Computed values

| crystal | space group | case | theory | remark | result | measured |
|---|---|---|---|---|---|---|
| (210)-oriented cubic AuGeTe surface | P213 | - | r2SCAN+rVV10 | - | specific surface energy 0.63 J m-2 | - |
| rhombohedral Ba2PI | R-3m | - | HSE06 | - | calculated Eg (direct) 1.98 eV | - |
| (120)-oriented orthorhombic CdBaGeTe4 surface | Ama2 | - | r2SCAN | perhaps lowered by a distortion | specific surface energy 0.34 J m-2 | - |
| Zr6P2N | C2/m | (310) surface, slab: large | learned potential, on a structure that it relaxed and DFT didn't | - | machine-learning force field (MLFF) adsorption energy ΔE_ads of H at a geometry relaxed only with the MLFF -1.39 eV; MLIP adsorption energy of OH at the MLIP-relaxed geometry, without DFT relaxation -2.522 eV; H adsorption energy minus OH adsorption energy from a machine-learned potential (geometry optimised with that potential, not DFT) 1.13 eV | - |
| cubic InZr3 | Pm-3m | - | r2SCAN | - | average vacancy-set energy 2.26 eV | - |
| tetragonal Ta2N (tantalum heminitride) | P42/mnm | (210) facet | r2SCAN | perhaps lowered by a distortion | specific surface energy 2.54 J m-2 | - |
| BaCuS3 | P21 | - | HSE06 | - | calculated VBM–CBM gap 0.00 eV | - |
| (10-10)-oriented hexagonal Y2Si3O9 surface | P63/mcm | - | r2SCAN | - | E_ads(H2O) -1.05 eV | - |
| (101)-oriented monoclinic Pt4La5 surface | C2/m | - | r2SCAN | - | specific surface energy 0.72 J m-2 | - |
| cubic NaB6 | Pm-3m | - | PBEsol | - | density 2.04 g/cc; energy relative to competing phases 74 meV per atom; total density of states (TDOS) at EF 0.18 per eV per atom | NaB6 (phase not stated): density 2.12 g/cm³ (300 K, pycnometric) |
| orthorhombic Cd2HgY | Cmcm | - | r2SCAN | - | average volume per atom 23.2 Å³/atom | - |
| gamma-cobalt(II) orthosilicate | - | - | r2SCAN | - | average volume per atom 9.6 Å³/atom | Co2SiO4 (Pnma): volume 10.54 Å³/atom (diffraction) |
| tetragonal Zn2CdMgTe4 | I-4 | - | r2SCAN | - | compression modulus 44 GPa | - |
| NiAs-type zirconium monotelluride | - | - | r2SCAN+rVV10 | - | elongation of the equilibrium crystal habit 1.09; degree of flatness of the equilibrium particle shape 1; fractional area of the dominant set of symmetry-equivalent faces on the Wulff polyhedron 60 %; weighted surface energy γ̄ (Wulff shape) 1.03 J m-2; E_f of a 5 nm nanoparticle -0.798 eV/atom; sphericity of the Wulff shape 0.95 | - |
| monoclinic CuLaTeS | P21/c | - | the study of doping limits (r2SCAN, against HSE06's band edges) | - | n-type Fermi-level pinning position below the conduction band edge 0.32 eV; p-type pinning energy relative to the VBM -0.35 eV | - |
| (116)-oriented tetragonal Zn2Ni5Ta surface | I4/mmm | non-spin-polarized | r2SCAN | - | specific surface energy 2.24 J m-2 | - |
| NdCu3S3 | P-31m | (11-21) surface | r2SCAN | 4f levels left out | ionisation energy 4.11 eV | - |
| (111)-oriented cubic Ir6Zr2B surface | Fm-3m | - | r2SCAN | - | specific surface energy 2.56 J m-2 | - |
| Sc2BiP | P63/mmc | - | r2SCAN | - | density 6.05 g/cc; energy relative to competing phases 31 meV per atom; energy of cohesion 4.67 eV/atom; total density of states (TDOS) at EF 0.44 per eV per atom | - |
| CdAlSbS | Pca21 | - | DD-RSH-CAM with spin-orbit coupling | - | calculated VBM–CBM gap 2.02 eV | - |
| hexagonal ordered W0.75Mo0.25Se2 | P-6m2 | Mo-site vanadium | the study of a defect in HSE06 (with r2SCAN+rVV10's lattice and size correction) | - | HSE06 acceptor ionisation energy of the defect, measured from the top of the valence band 0.17 eV; HSE06 trap depth of the deepest defect level, relative to the nearest band edge 0.17 eV | - |
| CaY2BeO5 | P21/c | - | r2SCAN | - | shear elastic modulus 72 GPa; Young's modulus 172 GPa | - |
| trigonal Y2OBr2 | P-3m1 | - | r2SCAN+rVV10 | - | barrier height for layer gliding 0.98 meV Å⁻²; interlayer sliding barrier (at the harder gap if there are two) 0.98 meV Å⁻² | - |
| rhombohedral SnAuLi6 | R-3m | - | r2SCAN+rVV10 | - | shear elastic modulus 19 GPa; Young's modulus 48 GPa | - |